## W5Mo2N7 (P-6m2)
r²SCAN results
electronic density of states near the Fermi level (within about 0.4 eV): 0.515 states/eV per atom

## InGe2SbS5, isolated sheet
BLYP results
remark: doubtful
ionization potential (IP): 5.22 eV

## Si3C (P-4m2), +2.4% biaxial strain in the (001) plane
WC results
electronic density of states near the Fermi level (within about 0.2 eV): 0.081 states/eV per atom

## 6H-ZnS (P63mc), started as P63mc (form 2)
Stillinger-Weber (force field) results
cell volume per atom: 19.8 A^3/atom
measured: ZnS (4-layer polytype, P63mc): volume 19.81 Å³/atom (diffraction)

## indium mononitride (F-43m), -4.5% equibiaxial strain in (001), other strain components zero
LDA results
remark: without LO-TO splitting
highest phonon wavenumber at q = 0 (without LO–TO splitting): 560 cm⁻¹
measured: InN (F-43m): highest zone-centre phonon 457 cm⁻¹ (film, Raman scattering)

## gallium mononitride, in the unit cell of AlN
GW (G0W0@LDA) results
calculated electronic band gap: 3.93 eV
measured: unstrained GaN (wurtzite, P63mc): band gap 3.4 eV (at Γ)

## Cd3S2Se (R3)
HSE06@PBE results
calculated smallest valence-to-conduction band gap at the same k-point: 1.732 eV

## In2GaAlS6 (P-6m2), at a pressure of 4 GPa
PBEsol results
calculated electronic band gap: 0.60 eV

## InBAl2As4 (Pm), under uniaxial strain of -1.6% in the [100] direction
LDA results
remark: doubtful
directional harmonic mean hole mass ⟨1/m_h*⟩⁻¹: 0.167 m₀

## ZnAg6Cl8 (Fm-3m)
GFN1-xTB (tight binding) results
conduction-band effective mass: 0.72 m₀

## Cs2PtCl3I3 (R3m)
PBE results
calculated electronic band gap: 1.18 eV

## W2MoSi6 (C222)
PET-OMat-S (machine-learned potential) results
minimum optical phonon frequency ω_min at the Γ point (imaginary modes negative): 141.1 cm⁻¹

## ZrSSe, isolated sheet, -1.5% in-plane biaxial strain
PBEsol results
calculated smallest valence-to-conduction band gap at the same k-point: 1.144 eV

## Al2NiAg (R3m)
PBEsol results
ab-plane ρ × λ: 9.877 10⁻¹⁶ Ω m²
bulk resistivity × MFP, c direction: 10.76 10⁻¹⁶ Ω m²

## alpha-quartz germanium(IV) oxide, under uniaxial strain of +1.5% in the [11-20] direction
PBE results
cell volume per atom: 14.5 A^3/atom
measured: unstrained GeO2 (P3221): volume 13.53 Å³/atom (diffraction)

## LaCoO2S (Pmm2)
PBEsol results
electronic density of states near the Fermi level (within about 0.2 eV): 0.594 states/eV per atom
DOS spin polarization near E_F: -16.59 %
highest spin moment of any atom: 0.343 μ_B

## PtMoSe2Te2 (P3m1)
r²SCAN results
electronic density of states near the Fermi level (within about 0.2 eV): 0.435 states/eV per atom

## InAlN2 (R3m)
PBE results
cell length a: 3.332 Å
lattice parameter c: 33.13 Å
density: 5.311 g cm⁻³
mean nearest-neighbor separation: 1.987 Å
shortest Al nearest-neighbour distance: 1.870 Å
maximum first-shell bond length around aluminum: 2.011 Å

## NaCrN2 (I-42d), ε_biax = -0.8% in the (001) plane
AM05 results
electronic density of states near the Fermi level (within about 0.2 eV): 0.514 states/eV per atom
DOS spin polarization near E_F: 11.30 %
highest spin moment of any atom: 0.756 μ_B

## TiTaC2 (R-3m)
PBEsol results
cell volume per atom: 10.5 A^3/atom

## silver orthothiophosphate (Pmn2_1), ε_biax = +3.6% in the (001) plane
r²SCAN results
directional harmonic mean hole mass ⟨1/m_h*⟩⁻¹: 1.253 m₀
average in-plane stress (tensile positive): 2.943 GPa

## Zr2Sn2Te3Se5, isolated sheet, in the unit cell of Zr2Ti2Te3Se5
PW91 results
electronic density of states near the Fermi level (within about 0.2 eV): 0.214 states/eV per atom

## Mo2V2S5Se3 (P3m1), +1.6% [1-100] uniaxial strain, lateral dimensions fixed
PBE+D3(BJ) results
mean nearest-neighbor separation: 2.405 Å
shortest Mo nearest-neighbour distance: 2.400 Å
maximum first-shell bond length around molybdenum: 2.534 Å

## lanthanum oxyselenide (P-3m1), under uniaxial strain of -1% in the [0001] direction
LDA results
directional harmonic mean hole mass ⟨1/m_h*⟩⁻¹: 1.002 m₀